Calculated properties

A Cl substitutional (ClSe) in selenium (Se) (space group P3_121) (1-in-27 doping, with -2.25% equibiaxial strain parallel to (0001)) was studied in GGA-PBEsol, where its substitution energy E_sub equals 0.40 eV. A (11-20) slab of PtAu (space group P-6m2) (film thickness 7.0 Å) was studied in WC (remark: doubtful), where its electronic DOS in a window of about ±0.2 eV centered on the Fermi energy equals 0.750 states/eV per atom. A (001) slab of pyrite palladium diselenide (film thickness 9.2 Å) was studied in RPBE (remark: doubtful: it includes the strain energy of another functional's geometry), where its specific surface energy equals -0.18 J m-2. A freestanding sheet of Fe8S4Te3Se was studied in GGA-PBEsol (remark: doubtful: the cell and its end members may not have kept one structure), where its ΔE_mix vs. isostructural 2D Fe2SSe and 2D Fe2STe equals -0.052 meV atom⁻¹. Within WC, a (11-20) slab of ZrWC2 (space group P-6m2) (film thickness 6.1 Å) (remark: doubtful: it includes the strain energy of another functional's geometry) is found to have a specific surface energy of 2.79 J m-2. A (001) slab of TiAl2 (space group Cmcm) (film thickness 7.5 Å) was studied in GGA-PBEsol, where its work function φ equals 4.24 eV. KNaAu4 (space group P63mc) was studied in PET-MAD-S 1.6 (machine-learned potential), where its Hill shear modulus equals 24.84 GPa, its Young's modulus E in the Hill approximation equals 66.49 GPa, its largest normal-mode wavenumber at the simulation cell's Brillouin-zone center equals 172.0 cm^-1, its excess enthalpy over a mechanical mixture of P63/mmc KAu2 and P63/mmc NaAu2 equals 13.59 meV atom⁻¹, its Poisson's ratio ν_H in the Hill approximation equals 0.339 and its polycrystalline longitudinal sound velocity equals 3.060 km/s. Within GGA-PBE, Ni6Cd2HgPb3 (space group P-6m2) is found to have a ΔH_f of 0.05 eV/atom. Within rev-vdW-DF2, a freestanding sheet of SnPtS2Se2 (space group P2/m) (3 ML) is found to have an energy of cleavage of 0.31 J m-2. A freestanding sheet of orthorhombic antimony selenide (space group Pnma) (2 ML) was studied in optB88-vdW, where its IP equals 5.24 eV. As measured, Sb2Se3 (orthorhombic, Pbnm setting, Pnma) has an ionisation energy of 5.13 eV ((100) face, XPS valence band edge and secondary electron cut-off). The (100) surface of B2AlN3 (space group I-4m2) (6.8 Å film) was studied in GGA-PBE, where its mean nearest-neighbor separation equals 1.597 Å, its slab thickness d between the centres of the outermost atoms equals 5.610 Å and its separation of the closest pair of atoms equals 1.504 Å. A (010) slab of yttrium hafnate (Y2Hf2O7) (space group C2/m) (film thickness 14.1 Å) was studied in GGA-PBEsol, where its CBM depth below vacuum equals 2.07 eV. Within HSEsol, substitutional In on the Mo site (InMo) in WMoTe4 (space group P-6m2) (substitution level 1/4) is found to have a calculated HOMO-LUMO gap of 0.000 eV. Within GGA-PBE, a neutral missing Pt atom (VPt) (next to 11 Pt and 1 Ti) in TiPt8 (space group I4/mmm) (Pt-rich limit, 27-atom supercell) is found to have an E_form of 1.39 eV. AgHgAsS3 (space group Cc) was studied in PET-OMat-S (machine-learned potential), where its V/N equals 23.6 Å³/atom. Experiment gives AgHgAsS3 (Cc) a volume of 21.86 Å³/atom (diffraction). Cu2InGaSe4 (space group I-42m) was studied in r²SCAN+rVV10, where its elastic Debye temperature θ_D equals 255.2 K.